Calculated properties

rhombohedral Sn₃Pb₅Se₈ (R-3m) (fixed Cd₅Sn₃Se₈ cell) was studied in PET-OMat-S (machine-learned potential), where its frequency of the lowest Γ-point optical mode (negative values denote imaginary frequencies) equals 33.38 cm⁻¹.
tetragonal GaZn₂BaGe (I-4m2) (fixed BaAu₂GaGe cell) was studied in GGA-PBEsol, where its electrical resistivity at 300 K equals 40 uOhm cm.
Within HSE, monoclinic GaIn₃P₃As (Pm) (biaxially strained by -0.75% in the (001) plane) is found to have a longest In bond length in the first coordination shell of 2.633 Å and an out-of-plane strain normal to (001) of 0.489 %.
rhombohedral Ga₄InAsP₄ (R3m) was studied in r²SCAN, where its average volume per atom equals 22 Å³ per atom.
tetragonal PtSr₂Se (P4/mmm) was studied in GGA-PBEsol, where its frequency of the lowest Γ-point optical mode (negative values denote imaginary frequencies) equals 42.00 cm⁻¹.
tetragonal Al₅P₄As (I-4m2) (under 2 GPa pressure) was studied in DD-RSH-CAM, where its computed minimum direct energy gap equals 2.504 eV.
tetragonal In₂BaSb (P4mm) was studied in GGA-PBEsol, where its ΔEf equals -0.5 eV atom⁻¹.
Within GGA-PBEsol, 2H-SiC (P6₃mc) (biaxially strained by +1.5% in the (11-20) plane) is found to have an average volume per atom of 11 Å³ per atom. Experimentally, unstrained SiC (P63mc) has a volume of 10.34 Å³/atom (diffraction).